ilmenite-type CuVO₃ [R-3] was studied in r²SCAN+U, where its density equals 5.47 g/cm³ and its energy above competing phases equals 12 meV/atom.

Within r²SCAN+U, Mo₂O₃(100) surface [Pbcn] is found to have an adsorption energy of CO on a metal or metalloid ion of -1.18 eV.

Th₂O₂S [P-3m1] was studied in r2SCAN, where its net magnetic moment equals 0.00 μB/atom.

Pa₅N₇Te₃ [P4/nmm] was studied in r2SCAN, where its net magnetic moment equals 0.00 μB/atom.

Within r2SCAN, the (102) surface of IrCuGa2 [P4/mmm] is found to have a work function of 4.69 eV.

SiS₂ [I4₁/acd] was studied in r2SCAN, where its density equals 2.15 g/cm³, its energy above competing phases equals 11 meV/atom and its cohesive energy equals 4.28 eV/atom. In experiments on SiS2 (Ibam), the cohesive energy is 4.21 eV per atom (heats of formation). In experiments on SiS2 (orthorhombic, Ibam), the density is 2.02 g/cm³.

Within r2SCAN, K₃Li₄Ba₄Zn₄GaF₂₄ [R3m] is found to have a bulk modulus of 67 GPa.

Al₃S₄Cl [C2] was studied in r2SCAN, where its formation energy equals -1.24 eV/atom.

HfTiO4 [Cmmm] was studied in r2SCAN, where its density equals 7.01 g/cm³ and its cohesive energy equals 7.24 eV/atom. When HfTiO4 (Pbcn) is measured, the density is 7.21 g/cm³.

Within r²SCAN+U, MnTi₄SnO₁₂ [Cmmm] is found to have a largest atomic moment of 2.62 μB, a magnetisation of 0.00 T and a lead of parallel spins over the best other order of -4 meV per magnetic atom.

LiGaTi₂N₄ [I-4] was studied in HSE06, where its theoretical least direct gap equals 3.51 eV, its theoretical band gap with spin-orbit coupling equals 3.11 eV, its density equals 4.06 g/cm³ and its energy above competing phases equals 172 meV/atom.

Within r2SCAN, In₄AlSbAs₄(120) surface [I-4] is found to have an ionization energy of 5.10 eV.

The (10-1) surface of Na8CaZnW2N8 [C2] was studied in r2SCAN, where its surface energy equals 1.08 J/m2.

Within r²SCAN+rVV10, wurtzite CdSe [P6₃mc] is found to have a density of 5.59 g/cm³, an energy above competing phases of -376 meV/atom and a cohesive energy of 2.74 eV/atom. When it is measured, the density is 5.655 g/cm³ (hexagonal, single crystal, 298 K) and the cohesive energy is 484 kJ/mol (heats of formation).

Within r2SCAN, ScGa₃O₆(010) surface [Pna2₁] is found to have a surface energy of 1.61 J/m2.

Within r²SCAN+rVV10, NbInGa₆Sb₈ [F-43m] is found to have a volume of 29.8 Å³/atom.

Within r2SCAN, K₂PbO₂(01-1) surface [P-1] is found to have a surface energy of 0.15 J/m2.

KMgSb [P4/nmm] was studied in r2SCAN, where its volume equals 31.9 Å³/atom. Measurements on it find a volume of 31.65 Å³/atom (diffraction).

tetragonal CrB(114) surface [I4₁/amd] was studied in r2SCAN, where its surface energy equals 3.05 J/m2.

Hydrogen at an interstitial site in Cu₂BeGeSe₄ [I-4] was studied in the study of a defect (r²SCAN+rVV10, against HSE06's band edges), where its defect's formation energy in mid-gap, under the growth that favours it equals 1.95 eV.

Ni₆RuZn [P-6m2] was studied in r2SCAN, where its largest atomic moment equals 1.23 μB, its magnetisation equals 0.62 T, its size of the spin polarisation at Fermi level equals 37 % and its lead of parallel spins over the best other order equals 28 meV per magnetic atom.

ZrTaRu₂(311) surface [P4/mmm] was studied in r2SCAN, where its surface energy equals 2.21 J/m2.

Within r2SCAN, MoBAs [Pmma] is found to have a net magnetic moment of 0.00 μB/atom.

CuMnO₃ [P-1] was studied in r²SCAN+U, where its shear modulus equals 79 GPa and its Young's modulus equals 205 GPa.

Ti₃VIr₂O(111) surface [Fd-3m] was studied in PBEsol, where its surface energy equals 2.51 J/m2.

Within r²SCAN+rVV10, the (103) surface of PtSnGe2As4 [I-42m] is found to have a surface energy of 0.51 J/m2.

Within r2SCAN, Sn2GeO6 [P42/mnm] is found to have a volume of 11.1 Å³/atom.

Ti₃Au₂Al₄(001) surface [I4/mmm] (slab: large) was studied in r2SCAN, where its adsorption energy of F by r2SCAN equals 0.69 eV.

GaAlSe₃(310) surface [Cm] was studied in r2SCAN, where its surface energy equals 0.37 J/m2.

Ge₁₁S₂ [Cmcm] was studied in HSE06, where its formation energy equals -0.06 eV/atom.

HfZrN₂IBr [P2₁/m] was studied in HSE06, where its theoretical band gap equals 2.07 eV.

Within RPBE, PdPt₂Ag₁₂Au₂₁ [Pmmm] (remark: on (001)) is found to have a double layer's capacitance in RPBE of 13.9 μF/cm² and a potential of zero charge in RPBE of 0.00 V.